First-principles data

* Sr2PbNbO6 in P4/mmm: SevenNet-0 (machine-learned potential) mean atomic volume 15.2 Å^3/atom
* cinnabar-type HgSe in P3221, +2.25% biaxial strain in the (0001) plane: PET-MAD-S 1.6+D3(BJ) (machine-learned potential) mean atomic volume 27.5 Å^3/atom [expt.: unstrained HgSe (F-43m): volume = 28.07 Å³/atom (diffraction)]
* MnP-type CrP: MACE-MPA-0 (machine-learned potential) mean atomic volume 12.2 Å^3/atom [expt.: volume = 12.47 Å³/atom (diffraction)]
* rhombohedral HgZnSeTe in No. 160, -3% biaxial strain parallel to (10-10): r2SCAN mean atomic volume 28.0 Å^3/atom
* monoclinic Ru2Ni6GeSi3 in No. 6: PBEsol mean atomic volume 11.5 Å^3/atom
* tetragonal strontium tin titanium oxide Sr2SnTiO6 in No. 123: PBEsol mean atomic volume 12.6 Å^3/atom
* rhombohedral GeSi3 in No. 160, -2% biaxial strain parallel to (0001): Tersoff (force field) mean atomic volume 20.0 Å^3/atom
* D022 VNi3, at 4 GPa: PBE mean atomic volume 11.0 Å^3/atom [expt.: VNi3 (I4/mmm) at ambient pressure: volume = 11.31 Å³/atom (diffraction)]
* rhombohedral aluminum vanadium germanide AlVGe2 in No. 160, at 10 GPa: PBEsol mean atomic volume 16.3 Å^3/atom
* rhombohedral lithium titanium tungsten oxide Li2TiWO6 in No. 146: PET-OMat-S (machine-learned potential) mean atomic volume 10.4 Å^3/atom
* orthorhombic Fe2PtPd intermetallic in No. 65, at 4 GPa: PET-OMat-S (machine-learned potential) mean atomic volume 12.8 Å^3/atom
* tetragonal strontium zirconium tin oxide Sr2ZrSnO6 in No. 83, +1% biaxial strain parallel to (001): MACE-MPA-0+D3(BJ) (machine-learned potential) mean atomic volume 14.0 Å^3/atom